Calculated properties

Formula, Symmetry, System, Functional, Remark, Result, expt.
orthorhombic TaNbHfN3, Amm2, -, r2SCAN meta-GGA, -, volume 11.1 Å³ per atom, -
Pt4GeSi3, Pm, -, DFT (PBEsol), -, density of states within about 0.2 eV of the Fermi level 0.232 states/eV per atom, -
tetragonal CoRh4Al5, P4/m, -, DFT (PBEsol), -, volume 12.8 Å³ per atom, -
InGa3N2As2, Pm, +0.75% biaxial strain in the (001) plane, PET-MAD-S 1.6 (machine-learned potential), -, "energy relative to the unstrained cell 1.241 meV/atom; mean in-plane stress, positive in tension 1.436 GPa", -
InSbSeTe2, Cm, -, PET-OMat-S (machine-learned potential), -, lowest optical phonon at the zone centre (negative if imaginary) 11.69 cm⁻¹, -
tetragonal YTaO4, P-4m2, -, GW (G₀W₀@PBE), -, calculated band gap 3.67 eV, YTaO4 (phase not stated): optical gap 5.0 eV (luminescence excitation spectrum)
tetragonal BiSbO4, P-4m2, -, DFT (PBE), doubtful, mean distance to the nearest neighbour 2.182 Å; lattice constant c 5.860 Å; mean distance from the Sb site to its 4 nearest neighbours 2.079 Å, -
rhombohedral Li2TaOsO6, R3, (0001) plane strained biaxially by -2.4%, DFT (PBE), -, strain normal to the (0001) plane 1.942 %, -
TaVNb2S10, Cm, -, PBE0, "doubtful: the run may have ended in a false, metastable or unconverged electronic or spin state", calculated band gap 0.00 eV, -
orthorhombic Ni6GeSi5, Pmm2, (001) plane strained biaxially by -1.2%, DFT (PBEsol), -, "density of states within about 0.4 eV of the Fermi level 0.281 states/eV per atom; energy relative to the unstrained cell 3.598 meV/atom; mean in-plane stress, positive in tension -4.073 GPa", -
body-centered cubic Mo, -, -, DFT (PBE), -, elastic constant C44 99.56 GPa; Poisson's ratio (Hill average) 0.304; longitudinal speed of sound in a polycrystal 6.432 km/s; transverse speed of sound in a polycrystal 3.410 km/s; elastic Debye temperature 452.1 K, "C44 108.9 GPa (bcc, single crystal, listed beside 0 K calculations), Poisson's ratio 0.32 (isotropic), longitudinal speed of sound 6.485 km/s (bcc, polycrystal), transverse speed of sound 3505 m/s (293 K), Debye temperature 450 K (calorimetric, low-temperature limit)"
trigonal WMoN2, P-3m1, -, SevenNet-l3i5 (machine-learned potential), without LO-TO splitting, top optical phonon 442 cm⁻¹, -
hexagonal NiPd, P-6m2, -, DFT (PBEsol), -, lowest optical phonon at the zone centre (negative if imaginary) 124.0 cm⁻¹, -
ThAu, Cmcm, +3% biaxial strain in the (001) plane, r2SCAN meta-GGA, -, volume 26.6 Å³ per atom, -
wurtzite InN, P6_3mc, -, DFT-LDA, -, bulk modulus 144 GPa, "bulk modulus 125.5 GPa (wurtzite, fitted with unusually high pressure derivative 12.7, angle-dispersive X-ray diffraction)"
monoclinic Hf3Zr2N5, C2/m, [001] axis strained uniaxially by -1.6%, DFT (PBEsol), doubtful: it includes the strain energy of another functional's geometry, energy relative to the unstrained cell 0.078 meV/atom, -
zinc-blende CdTe, F-43m, "uniaxial ε_[001] = +1%, ε_⊥ = 0", DFT (PBE), -, "energy relative to the unstrained cell 0.543 meV/atom; uniaxial stress, positive in tension 0.458 GPa", -
cubic Ni3Si, Pm-3m, (111) plane strained biaxially by +2.4%, DFT (PBEsol), -, lowest optical phonon at the zone centre (negative if imaginary) 182.6 cm⁻¹, -
hexagonal TiTa2CN2, P-6m2, -, DFT (PBEsol), -, "spin polarisation near the Fermi level 0.94 %; Drude plasma energy (mean over directions) 4.250 eV; Drude plasma energy (in the basal plane) 4.720 eV; Drude plasma energy (along c) 3.105 eV; resistivity times mean free path, ρλ (mean over directions) 10.20 10⁻¹⁶ Ω m²; resistivity times mean free path, ρλ (in the basal plane) 8.761 10⁻¹⁶ Ω m²", -
orthorhombic tridymite (SiO2), C222_1, [100] axis strained uniaxially by -0.75%, Tersoff (force field), -, volume 15.6 Å³ per atom, unstrained SiO2 (C2221): volume 15.08 Å³/atom (diffraction)
Li4Co3NiO8, R-3m, -, PBE+U, -, net moment 0.06 μB per atom, -
Ge4NH4Cl, -, nanosheet, revPBE, doubtful, electron affinity 3.07 eV, -
cubic Co3Au, Pm-3m, -, AM05, -, energy of formation 0.23 eV per atom, -
rhombohedral CuMnTe2, R-3m, -, SevenNet-0 (machine-learned potential), -, bulk modulus 62 GPa, -
hexagonal TiAs, P6_3/mmc, (0001) plane strained biaxially by +2%, DFT (PBE), -, strain normal to the (0001) plane -1.746 %, -
hexagonal Cu2Au, P6_3/mmc, pressurized to 6 GPa, DFT-LDA, -, density of states within about 0.2 eV of the Fermi level 0.268 states/eV per atom, -
W2MoSi6, C222, -3% biaxial strain in the (010) plane, DFT (PBEsol), -, lowest optical phonon at the zone centre (negative if imaginary) 160.8 cm⁻¹, -
Ta2Mo2GeSi7, Imm2, -, PET-OMat-S (machine-learned potential), -, volume 14.4 Å³ per atom, -
orthorhombic In2Al2P3Sb, Amm2, -, PET-OMat-S (machine-learned potential), -, volume 25.6 Å³ per atom, -
cubic NaMnF3, Pm-3m, -, MACE-MPA-0 (machine-learned potential), -, bulk modulus 62 GPa, -
wurtzite InAs, P6_3mc, pressurized to 2 GPa, PET-MAD-S 1.6 (machine-learned potential), -, volume 27.5 Å³ per atom, InAs (F-43m) at ambient pressure: volume 27.79 Å³/atom (diffraction)
La3Tl, Pm-3m, -, MS2, -, density of states within about 0.2 eV of the Fermi level 1.362 states/eV per atom; mean Fermi velocity 2.901 10⁵ m/s, -